Formula, Space group, System, Functional, Remark, top zone-centre optical mode [cm-1], measured
calcite-type GaBO3, R-3c, -, PET-OMat-S (machine-learned potential), without LO-TO splitting, 1206, -
Co4GeSi3, "R3, no. 146", at 8 GPa, GFN1-xTB (tight binding), without LO-TO splitting, 450, -
Pb2SnTiO6, "P4mm, no. 99", -, SevenNet-0 (machine-learned potential), without LO-TO splitting, 813, -
LiFeN, "P63mc, no. 186", -, vdW-DF-C09, without LO-TO splitting, 728, -
Hf5SnN6, C2/m, -, PET-OMat-S (machine-learned potential), without LO-TO splitting, 511, -
Ag2PdO2, "Immm, no. 71", -, PET-OMat-S (machine-learned potential), without LO-TO splitting, 461, -
MgLiP, Pnma, -, MACE-MPA-0 (machine-learned potential), without LO-TO splitting, 406, -
CsCl-type DyZn, -, -, DFT-PBE, without LO-TO splitting, 128, -
Pb2AlTaO6, P4/mmm, +0.5% biaxial strain in the (001) plane, DFT-PBE, without LO-TO splitting, 712, -
Cu3Au-type Ni3In, -, -, PET-OMat-S (machine-learned potential), without LO-TO splitting, 246, -
O1-NiO2, P-3m1, -1.5% biaxial strain in the (0001) plane, DFT (LDA), without LO-TO splitting, 678, -
zinc-blende SiGe, -, -, DFT-PBEsol, without LO-TO splitting, 407, "Si0.5Ge0.5 (diamond-type random alloy, Fd-3m): highest zone-centre phonon = 490 cm⁻¹ (film, 300 K, Raman scattering)"
WO3, P4/nmm, -1.5% biaxial strain in the (110) plane, DFT-PBE, without LO-TO splitting, 1050, -
Sc3InN4, "P4/mmm, no. 123", -, DFT-r2SCAN, without LO-TO splitting, 629, -
PtAuNi2Si2, "P3m1, no. 156", -, PET-OMat-S (machine-learned potential), without LO-TO splitting, 373, -
YAu2, I4/mmm, -, PET-OMat-S (machine-learned potential), without LO-TO splitting, 158, -
Al2NP, "R3m, no. 160", -, PET-OMat-S+D3(BJ) (machine-learned potential), without LO-TO splitting, 651, -
Ta2NbC3, "Ima2, no. 46", -, MACE-MPA-0 (machine-learned potential), without LO-TO splitting, 666, -
Al2PAs, "P-4m2, no. 115", -, DFT-r2SCAN, without LO-TO splitting, 417, -
ZrSnCl6, "P-31m, no. 162", -, optB88-vdW, without LO-TO splitting, 327, -
B2 NiAl, Pm-3m, -, MEAM (force field), without LO-TO splitting, 307, -
1T-PtS2, "P-3m1, no. 164", -, rev-vdW-DF2, without LO-TO splitting, 326, "PtS2 (P-3m1): highest zone-centre phonon = 343 cm⁻¹ (film, Raman)"
Ta2MoCN2, "Amm2, no. 38", -, PET-OMat-S (machine-learned potential), without LO-TO splitting, 735, -
α-Ti, -, -, PET-OMat-S (machine-learned potential), without LO-TO splitting, 241, -
Ga2TeSe, -, "sheet, +1% uniaxial strain in its plane, at right angles to a shortest lattice vector", DFT-r2SCAN, without LO-TO splitting, 290, -
CoNiSi4, P4/mmm, -, DFT-PBEsol, without LO-TO splitting, 429, -
AgInCuSn, "Pm, no. 6", -, PET-OMat-S (machine-learned potential), without LO-TO splitting, 179, -
Rh, P63/mmc, -, DFT-PBEsol, without LO-TO splitting, 253, -
MoWO4, Cmmm, -, PET-OMAD-S (machine-learned potential), without LO-TO splitting, 759, -
Ni2MnHg, "Fm-3m, no. 225", -, DFT-r2SCAN, without LO-TO splitting, 220, -
GeBiSbSe4, "I-4m2, no. 119", -, MACE-MPA-0 (machine-learned potential), without LO-TO splitting, 138, -
Al4N3P, "P-43m, no. 215", -, DFT-r2SCAN, without LO-TO splitting, 603, -